AlGaInAs3 (P3m1, #156) | PBEsol (remark: without LO-TO splitting) | highest phonon wavenumber at q = 0 (without LO–TO splitting) 359 cm⁻¹
Be2RuPt (P4/mmm) | PBE | D(E) averaged from about 0.2 eV below to about 0.2 eV above EF 0.595 states/eV per atom | average vF 4.943 10⁵ m/s
Ti2FeTe3Se (Cm, #8) | vdW-DF-C09 | mean atomic volume 21.9 Å³/atom
HfZr2S5Se (P3m1) | PBE+D3(BJ) | calculated Eg (direct) 0.997 eV
LiTi2N3 (Cmcm) | PBEsol | G_VRH 73.39 GPa | VRH Young's modulus 187.6 GPa | Poisson's ratio (Voigt–Reuss–Hill average) 0.278 | polycrystalline longitudinal sound velocity 8.085 km/s | shear sound speed (polycrystalline) 4.482 km/s | θD^el 669.1 K
HfGeO4 (hafnium germanate) (Pc, #7) | PBEsol | formation enthalpy -2.70 eV per atom
PbGaAu2Li4 (R3m, #160), -2% biaxial strain in the (10-10) plane | PBEsol | D(E) averaged from about 0.2 eV below to about 0.2 eV above EF 0.279 states/eV per atom
MgCd2ZnO4 (P3m1), +1.2% biaxial strain in the (10-10) plane | SevenNet-l3i5 (machine-learned potential) | strain-induced change in total energy 1.900 meV atom⁻¹ | avg. in-plane stress (+ = tension) 1.721 GPa
Si3C (R3m, #160), -3% uniaxial strain along [0001] | PET-OMAD-S (machine-learned potential) | mean atomic volume 14.4 Å³/atom
BiTaAl2O8 (P2, #3) | PBEsol | calculated Eg (direct) 1.577 eV
RhAl (rhodium aluminide) (P3m1, #156) | PBEsol | mean atomic volume 14.3 Å³/atom
HfSTe, two-dimensional (2D) nanosheet, +3.6% biaxial strain in its plane | PBEsol | nearest-neighbor distance averaged over all atoms 2.661 Å | vertical height h between the lowest and highest atoms 3.066 Å | smallest first-neighbour distance of hafnium 2.545 Å | distance from Hf to its farthest first-shell neighbor 2.545 Å
CSi2O6 (C222, #21), at 2 GPa | SevenNet-l3i5 (machine-learned potential) | mean atomic volume 11.7 Å³/atom
NbRuSr2O6 (P4/mmm, #123) | LDA (remark: doubtful: it includes the strain energy of another functional's geometry) | formation enthalpy -2.77 eV per atom
LuY2LaO6 (P3m1, #156) | PBE | hole effective mass (harmonic mean over directions) 1.216 mₑ
Pr3BePSe4 (P-43m, #215), at 1 GPa | MACE-MPA-0 (machine-learned potential) | mean atomic volume 27.6 Å³/atom
hexagonal yttrium(III) oxide (P-3m1, #164), at 2.5 GPa | PBE | volume strain εV -1.766 %
SiO2 (I-4) | PBE | formation enthalpy -2.69 eV per atom; vs measured: SiO2 (alpha quartz, P3121): formation enthalpy -910.7 kJ/mol (single crystal, 298.15 K)
Sn2ZnCdO6 (R3, #146), +2.25% uniaxial strain along [0001] | MACE-MPA-0 (machine-learned potential) | mean atomic volume 12.8 Å³/atom
HfTi5CN5 (Cm, #8), +1% uniaxial strain along [100] | PBE | cell parameter a 13.51 Å | lattice constant b 3.047 Å | length of lattice vector c 6.095 Å | density ρ 6.807 g/cm^3 | nearest-neighbor distance averaged over all atoms 2.118 Å | smallest first-neighbour distance of hafnium 2.194 Å
Fe2PBr (R-3m, #166), at 9 GPa | PBEsol | average vF 1.801 10⁵ m/s | highest spin magnetic moment among all atomic sites 0.966 μB
AlGa2PAs2 (I-4m2, #119) | LDA | formation enthalpy -0.40 eV per atom
SnSi3CGe3 (Pmm2, #25), -3.6% biaxial strain in the (001) plane | PBEsol+D3(BJ) | D(E) averaged from about 0.2 eV below to about 0.2 eV above EF 0.154 states/eV per atom
laffittite (HgAgAsS3), +1.6% biaxial strain in the (010) plane, other dimensions held | HSE06@PBE | calculated electronic band gap 2.13 eV; vs measured: unstrained HgAgAsS3 (Cc): optical gap 1.9 eV (at an unstated temperature)
Ni2CoFeB2 (Fmm2, #42), +0.75% shear strain between [100] and [010] | PBE | D(E) averaged from about 0.2 eV below to about 0.2 eV above EF 0.916 states/eV per atom | degree of spin polarisation around EF -38.84 % | highest spin magnetic moment among all atomic sites 2.058 μB | strain-induced change in total energy 0.164 meV atom⁻¹ | shear stress 0.806 GPa
NbBiLi2O6 (R3, #146), -1.5% biaxial strain in the (0001) plane, other dimensions held | PBEsol | electron band mass 0.77 mₑ
GaInCdS4 (P222, #16) | r²SCAN+rVV10 | electron band mass 0.21 mₑ
Cd2AsI (R3m, #160) | PBE+D3(BJ) | mean atomic volume 33.0 Å³/atom
Al3PAsSb (P3m1, #156) | PBEsol | elastic stiffness coefficient c33 135.0 GPa | elastic stiffness coefficient c44 31.43 GPa | hole effective mass (harmonic mean over directions) 0.245 mₑ
1T-titanium(IV) sulfide, +1% biaxial strain in the (0001) plane | GFN1-xTB (tight binding) (remark: doubtful: it relaxed to a cell whose proportions differ from the given one's by over 8%) | mean atomic volume 17.6 Å³/atom; vs measured: unstrained TiS2 (P-3m1): volume 18.96 Å³/atom (diffraction)
NbV2TiO8 (Cmmm, #65), +1.2% biaxial strain in the (100) plane | HSE06 | highest spin magnetic moment among all atomic sites 1.173 μB
NiCoB (Fmmm, #69), -1.2% biaxial strain in the (100) plane | PBEsol | D(E) averaged from about 0.2 eV below to about 0.2 eV above EF 0.795 states/eV per atom | degree of spin polarisation around EF -18.02 % | highest spin magnetic moment among all atomic sites 0.550 μB | strain-induced change in total energy 4.287 meV atom⁻¹ | avg. in-plane stress (+ = tension) -6.896 GPa